Computed values

r²SCAN+rVV10 run on NiMgBiRbO6 [P312] finished: average volume per atom = 15.8 Å³/atom
GGA-PBEsol run on Ru3Ca7 [P63mc] finished: average volume per atom = 25.7 Å³/atom
r²SCAN+D4 run on C2N2Se [Cmcm] finished: average volume per atom = 20.2 Å³/atom; vs expt.: C2N2Se (Pbca): volume 18.94 Å³/atom (200 K, diffraction)
r²SCAN run on ordered Na2.5Li0.5Sb [Pmmn] finished: average volume per atom = 27.4 Å³/atom
GGA-PBE run on KNaO [C2/c] finished: average volume per atom = 19.8 Å³/atom
r²SCAN+rVV10 run on TiCrF6 [R-3] finished: average volume per atom = 11.9 Å³/atom
r²SCAN run on InLaCs2Cl6 [Fm-3m] finished: average volume per atom = 39.0 Å³/atom
r²SCAN run on Be3Ca2SiAs2 [P63/mmc] finished: average volume per atom = 18.1 Å³/atom
r²SCAN+rVV10 run on PbBiO2Cl [P4/mmm] finished: average volume per atom = 19.1 Å³/atom; vs expt.: PbBiO2Cl (Cmcm): volume 19.49 Å³/atom (diffraction)
r²SCAN run on RhZr2Se6 [P-31m] finished: average volume per atom = 25.2 Å³/atom
rev-vdW-DF2 run on Cu2RbI3 [Cmcm] finished: average volume per atom = 33.8 Å³/atom
r²SCAN+U run on Cd3Mn2O5 [C2/m] finished: average volume per atom = 12.3 Å³/atom
r²SCAN run on Li2In [Cmcm] finished: average volume per atom = 18.6 Å³/atom
GGA-PBE run on Sc2PdPb [Fm-3m] finished: average volume per atom = 21.2 Å³/atom
r²SCAN+U run on MnInO3 (indium manganite) [Cc] finished: average volume per atom = 11.4 Å³/atom
HSEsol run on CsZn4P3 [P4/mmm] finished: average volume per atom = 20.9 Å³/atom; vs expt.: volume 21.56 Å³/atom (200 K, diffraction)